DFT results

WMoN2Br2 in P-6m2 by PBE (remark: doubtful: it includes the strain energy of another functional's geometry) => formation energy 0.38 eV atom⁻¹
LaIrGe in I4_1md by AM05 => cell volume per atom 22.1 Å^3/atom
CsCl-type zirconium cobalt by LDA (remark: doubtful; without LO-TO splitting) => ω_max(Γ) 193 cm^-1
CaZrC4 in P-1 by PBEsol => cell volume per atom 12.7 Å^3/atom
Ga4AlAs4Sb in Imm2, -3.6% uniaxial strain along [001], other dimensions held by PBE0 => theoretical bandgap energy 1.53 eV
HCoSe2 in Cmcm by TPSS => theoretical bandgap energy 0.00 eV
Ga4AlN5 in R-3m by SevenNet-l3i5 (machine-learned potential) => C44 85.39 GPa, Poisson's ratio (Voigt–Reuss–Hill average) 0.299, polycrystalline P-wave velocity 7.357 km s⁻¹, aggregate shear-wave velocity VS 3.939 km s⁻¹, Debye temperature (elastic) 618.8 K
α-LiAlO2 in R-3m, -1.2% biaxial strain in the (0001) plane by PBE => strain energy Es 3.622 meV per atom, average in-plane normal stress (+ tensile, − compressive) -5.989 GPa
WMoS2Se2 in P3m1, -0.75% biaxial strain in the (0001) plane by GFN1-xTB (tight binding) (remark: doubtful) => conduction-band effective mass 1.00 m_e
YSc2AlN4 in I-4m2, +0.75% uniaxial strain along [100] by PBE => theoretical minimum vertical band gap 0.435 eV
L10 iron palladium by MACE-MPA-0 (machine-learned potential) => cell volume per atom 14.0 Å^3/atom
hexagonal-diamond germanium by GFN1-xTB (tight binding) => G_VRH 28.65 GPa, VRH-averaged elastic modulus E 75.60 GPa, C11 109.9 GPa, C12 60.94 GPa, C13 39.70 GPa, C33 127.8 GPa; vs expt.: Ge (Fd-3m): shear modulus = 54.5 GPa (isotropic aggregate from single-crystal data), Young's modulus = 130.3 GPa (298 K, quasi-isotropic)
TaCu in R-3m, +0.75% biaxial strain in the (0001) plane by PBEsol => theoretical bandgap energy 0.00 eV
pyrite-type platinum diphosphide in Pa-3 by PBE (remark: without LO-TO splitting) => ω_max(Γ) 491 cm^-1
PtFe in P-6m2 by PBEsol => formation energy -0.09 eV atom⁻¹; vs expt.: PtFe (P4/mmm): formation enthalpy = -46 kJ/mol, or -0.2384 eV/atom (high-temperature direct synthesis calorimetry)
Si2GeSn in P3m1 by r2SCAN => wavenumber of the lowest-lying optical phonon at the Brillouin zone centre (negative if imaginary) 63.21 cm^-1
W2SSe3, ultrathin sheet, +2% uniaxial strain in its plane, at right angles to a shortest lattice vector by PW91 => hole effective mass (harmonic mean over directions) 0.424 m_e
CaO2 (calcium dioxide) in I4/mmm by r2SCAN (remark: doubtful) => hole effective mass (harmonic mean over directions) 1.916 m_e
PbCdSSe in P4/mmm by PET-OMat-S (machine-learned potential) => cell volume per atom 25.7 Å^3/atom
HoPtBi in F-43m by PBEsol => cell volume per atom 24.6 Å^3/atom
CaCl2-type vanadium(IV) oxide by PW91 (remark: doubtful: it includes the strain energy of another functional's geometry) => formation energy -2.35 eV atom⁻¹; vs expt.: VO2 (P21/c): formation enthalpy = -172 kcal/mol (298 K)
Janus SnSSe in P3m1, at 1 GPa by GW (G0W0@PBE) => theoretical minimum vertical band gap 1.822 eV
V2SiN2S2 in P-6m2, -0.8% biaxial strain in the (0001) plane by PBE => lattice parameter along the a axis 2.996 angstrom, lattice constant c 10.39 angstrom, calculated density 4.564 g cm⁻³, mean nearest-neighbor separation 2.072 angstrom, shortest bond length from N to its first coordination sphere 1.730 angstrom, longest N–X distance (X = first-shell neighbor) 2.158 angstrom
Cd2SSe in P3m1, +1.5% biaxial strain in the (0001) plane by Stillinger-Weber (force field) => wavenumber of the lowest-lying optical phonon at the Brillouin zone centre (negative if imaginary) 84.16 cm^-1
Ba2SrHf3O9 in Cmmm by PBE (remark: doubtful) => hole effective mass (harmonic mean over directions) 1.262 m_e
RuCoSi4 in P4/mmm, at 8 GPa by PBEsol => density of states N(E) averaged over approximately EF ± 0.2 eV 0.385 states/eV per atom
Co9Pd5 in P3m1 by PBEsol => theoretical bandgap energy 0.00 eV
SnHf3Se8 in P-4 by PBEsol => calculated density 5.777 g cm⁻³, mean nearest-neighbor separation 2.511 angstrom, lattice parameter along the a axis 5.904 angstrom, lattice constant c 10.60 angstrom, average distance from the Hf site to its 4 nearest neighbors 2.507 angstrom
NiMo in P-6m2, on the lattice of NiFe by PBEsol => mean nearest-neighbor separation 2.473 angstrom, average distance from the Mo site to its 12 nearest neighbors 2.477 angstrom
Co (cobalt metal) in Im-3m by PBE (remark: doubtful) => calculated density 8.780 g cm⁻³; vs expt.: Co (hexagonal, P63/mmc): density = 8.8 g/cm³ (293 K)
Ga5AlSb6 in P3m1 by HSE06 => theoretical bandgap energy 0.93 eV
P3Sb in Pm by PBEsol (remark: doubtful) => average Fermi velocity 4.744 10⁵ m/s